First-principles data

Within PBEsol, ZnGaAlSe4 [I-4] (external pressure of 2 GPa) is found to have a mean atomic volume of 22.6 Å³ per atom.
AlB2-type HfB2 (uniaxially strained by +1.5% along [0001]) was studied in PBEsol, where its mean atomic volume equals 9.8 Å³ per atom. In the lab, unstrained HfB2 (P6/mmm) shows a volume of 9.90 Å³/atom (diffraction).
Li4TiS4 [I-42m] was studied in PBEsol, where its mean atomic volume equals 20.2 Å³ per atom.
Within r2SCAN+rVV10, FeI2 [P-3m1] (+2% uniaxial strain along [11-20]) is found to have a mean atomic volume of 31.4 Å³ per atom.
Cd3Zn3S5Se [P3m1] was studied in LDA, where its mean atomic volume equals 22.0 Å³ per atom.
Within LAK, Ga3AlN4 [P3m1] is found to have a mean atomic volume of 11.4 Å³ per atom.
Ge5C7 [Cm] was studied in r2SCAN, where its mean atomic volume equals 12.3 Å³ per atom.
Within PBEsol, Na3LiGe4 [Pnma] is found to have a mean atomic volume of 23.2 Å³ per atom.
Within PBE, ZrTa2N3 [C2/m] (external pressure of 10 GPa) is found to have a mean atomic volume of 10.8 Å³ per atom.
Within PET-OMat-S (machine-learned potential), IrPtGe2 [Pmn21] (external pressure of 9 GPa) is found to have a mean atomic volume of 15.6 Å³ per atom.
MgFe5O8 [Imm2] was studied in PBE+U, where its mean atomic volume equals 11.2 Å³ per atom.
InGa5N6 [Cm] (under biaxial strain of +1% in the (001) plane) was studied in GFN1-xTB (tight binding), where its mean atomic volume equals 13.7 Å³ per atom.
Within PBE, RbVCl3 [P63/mmc] (under biaxial strain of +0.75% in the (0001) plane) is found to have a mean atomic volume of 27.9 Å³ per atom. Experiment gives unstrained RbVCl3 (P63/mmc) a volume of 25.77 Å³/atom (diffraction).
LaOI [P4/nmm] was studied in vdW-DF2, where its mean atomic volume equals 29.3 Å³ per atom. Experimentally, it has a volume of 26.12 Å³/atom (diffraction).
Within LDA, cubic ZrO2 [Fm-3m] is found to have a mean atomic volume of 10.6 Å³ per atom. When ZrO2 (Fm-3m) is measured, the volume is 10.99 Å³/atom (diffraction).
Within PBEsol, Zn2CuGeO4 [R3m] is found to have a mean atomic volume of 12.1 Å³ per atom.
Sr3TiRuO7 [I4mm] (under biaxial strain of -1.5% in the (110) plane) was studied in PBEsol, where its mean atomic volume equals 12.5 Å³ per atom.
Within rev-vdW-DF2, InB5N3P3 [P3m1] is found to have a mean atomic volume of 11.7 Å³ per atom.
Within MACE-MPA-0 (machine-learned potential), LaBiAl2O6 [I-42m] is found to have a mean atomic volume of 11.2 Å³ per atom.
Sc3YAl2N6 [Pmm2] was studied in r2SCAN, where its mean atomic volume equals 11.1 Å³ per atom.
Within MACE-MPA-0 (machine-learned potential), Hf2VRh [Cmmm] is found to have a mean atomic volume of 17.6 Å³ per atom.
GeSb [Fm-3m] (under biaxial strain of +1% in the (001) plane) was studied in PET-OMAD-S (machine-learned potential), where its mean atomic volume equals 23.9 Å³ per atom.
Within CHGNet 0.3.0 (machine-learned potential), Ti2GeO6 [C222] (uniaxially strained by -1.2% along [100]) is found to have a mean atomic volume of 19.2 Å³ per atom.
Within PET-OMat-S (machine-learned potential), Li2TiSiO5 [P4/nmm] (under biaxial strain of -0.75% in the (001) plane) is found to have a mean atomic volume of 10.4 Å³ per atom.
BiFeO3 [R3c] (under biaxial strain of -1% in the (10-10) plane) was studied in LDA, where its mean atomic volume equals 10.8 Å³ per atom. In the lab, unstrained BiFeO3 (R3c) shows a volume of 12.40 Å³/atom (10 K, diffraction).
Within SevenNet-0+D3(BJ) (machine-learned potential), GaScO3 [C2/m] is found to have a mean atomic volume of 11.9 Å³ per atom.
Within MACE-MPA-0 (machine-learned potential), Sn2Pb3Ge5 [I-4m2] is found to have a mean atomic volume of 30.7 Å³ per atom.
Within PBEsol, KLaSn2O6 [P4/mmm] is found to have a mean atomic volume of 13.4 Å³ per atom.
VW2CN2 [Cm] was studied in PBEsol, where its mean atomic volume equals 9.6 Å³ per atom.
Within LDA, CSi7 [P-4m2] is found to have a mean atomic volume of 17.1 Å³ per atom.
Within PBEsol, Mg2HgZnO4 [P4/mmm] (under biaxial strain of +0.5% in the (100) plane) is found to have a mean atomic volume of 11.2 Å³ per atom.
Within PBE, Cd2InN [Cmcm] (remark: doubtful) is found to have a mean atomic volume of 21.0 Å³ per atom.